Hf2TiIrO8 (C2/m, monoclinic), under biaxial strain of -4.5% in the (001) plane, other dimensions fixed by r2SCAN → electronic density of states near the Fermi level (within about 0.4 eV) 0.234 states/eV per atom, spin polarisation near the Fermi level -71.10 %, maximum local spin moment 0.632 Bohr magnetons, strain energy per atom 84.77 meV per atom, average in-plane stress (tensile positive) -25.64 GPa
CuZr (Cmcm, orthorhombic) by r2SCAN (remark: doubtful: it includes the strain energy of another functional's geometry) → energy difference ΔE with respect to the Cm phase 6.89 meV per atom
PdAu4 (Immm) by PBEsol → cell volume per atom 16.5 Å³ per atom
Ti3NbCu2 (P4/mmm, tetragonal), biaxial ε∥ = -1.2%, (100) plane by vdW-DF-C09 → calculated bandgap energy 0.00 eV
Si2C3 (Imm2, orthorhombic), P = 3 GPa by optB88-vdW → electronic density of states near the Fermi level (within about 0.2 eV) 0.147 states/eV per atom
Hf4Co2NiPt (Pm) by r2SCAN → electronic density of states near the Fermi level (within about 0.2 eV) 0.671 states/eV per atom
KAlZr2O6 (Pmmm, orthorhombic) by PBEsol → cell volume per atom 14.3 Å³ per atom
MoPd2 (Immm) by PBEsol+DMFT → calculated bandgap energy 0.00 eV
BaZrPbO5 (C2/c, monoclinic) by PBEsol → cell volume per atom 16.5 Å³ per atom
LiAgNaTaTe4 (P222, orthorhombic) by GAM → calculated minimum vertical band gap 1.522 eV
Al3B5N5P3 (P3m1) by rev-vdW-DF2 → cell volume per atom 10.6 Å³ per atom
Li2MgHgN2 (R3m, rhombohedral) by PET-OMat-S (machine-learned potential) → bulk elastic modulus 84 GPa
Cs4MgCdSn2 (C2/m, monoclinic), C2/m-type order, 33% pairs of dissimilar atoms by TM (remark: doubtful: it includes the strain energy of another functional's geometry) → energy relative to the C2/m ordering with 100% unlike pairs 0.474 meV per atom
tetragonal KNbO3, shear strain of +3.6% between the [110] and [001] directions by vdW-DF2 → strain energy per atom 2.438 meV per atom, shear stress 2.362 GPa
C4H5N3O2 (P1), at 1.5 GPa by HSE06+D3(BJ) (remark: without LO-TO splitting) → highest phonon wavenumber at q = 0 (without LO–TO splitting) 3274 cm-1
RuBi2AlO6 (R-3) by PBEsol → cell volume per atom 11.5 Å³ per atom
CoGe (P6_3/mmc, hexagonal) by MS2 → electronic density of states near the Fermi level (within about 0.2 eV) 0.469 states/eV per atom
Nb2BiO6 (C2/m, monoclinic) by PBEsol → bulk elastic modulus 121 GPa
Y8Te3 (C2/m, monoclinic), biaxial ε∥ = +2%, (100) plane by r2SCAN → a 31.26 angstrom, b 4.178 angstrom, cell length c 24.95 angstrom, density ρ 5.354 g/cm3, nearest-neighbor distance averaged over all atoms 3.178 angstrom, min. Y–1NN distance 3.104 angstrom; vs measured: Y8Te3 (C2/m): a = 31.153, b = 4.07, c = 24.375 Å (296 K, Guinier X-ray powder diffraction, on the paper's own axes)
Ti2CoCu (P4/mmm) by PBEsol → longitudinal sound velocity vl (polycrystalline) 5.515 km/s, transverse sound velocity vt of the polycrystalline aggregate 2.235 km/s, Debye characteristic temperature from elastic data 317.8 K
Mg4Sc5Ni (P4/mmm), +1% uniaxial strain along [001] by r2SCAN+rVV10 → cell volume per atom 21.8 Å³ per atom
Cs2RbFeF6 (I4/m, tetragonal), AFM, alternating (001) planes by PBEsol → a 6.472 angstrom, cell length c 9.228 angstrom, density ρ 4.477 g/cm3, nearest-neighbor distance averaged over all atoms 2.247 angstrom
C10H6Br2AuI4N2 (P-1) by optB88-vdW (remark: doubtful: it includes the strain energy of another functional's geometry) → heat of formation 0.01 eV/atom
Hf5CrN6 (C2/m, monoclinic) by PBEsol (remark: not the ground state) → density ρ 12.94 g/cm3, nearest-neighbor distance averaged over all atoms 2.187 angstrom, a 5.452 angstrom, b 9.450 angstrom, cell length c 5.442 angstrom, conventional-cell β 109.7 °
ZnTeSe2 (C2/m), on the lattice of HgTeSe2 by sX-LDA → calculated minimum vertical band gap 0.402 eV
Ru2NiCu2Al5 (Cm, monoclinic) by r2SCAN → electronic density of states near the Fermi level (within about 0.2 eV) 0.395 states/eV per atom
MgTi3C (Pm-3m, cubic) by PBEsol → cell volume per atom 15.0 Å³ per atom
NbMn2Fe (P4/mmm) by rVV10 → bulk elastic modulus 204 GPa
SrTlB2O6 (R-3, rhombohedral) by MACE-MPA-0 (machine-learned potential) → bulk elastic modulus 72 GPa
RbKInP (P63mc), on the lattice of RbKNaP by HSE06 → nearest-neighbor distance averaged over all atoms 3.247 angstrom, average nearest-neighbor distance at the 3-coordinate In site 3.110 angstrom
TiZrW2C4 (P2/m, monoclinic) by HISS → calculated bandgap energy 0.00 eV
ScCoBC (Pmc21) by v2-sregTM → electronic density of states near the Fermi level (within about 0.4 eV) 0.594 states/eV per atom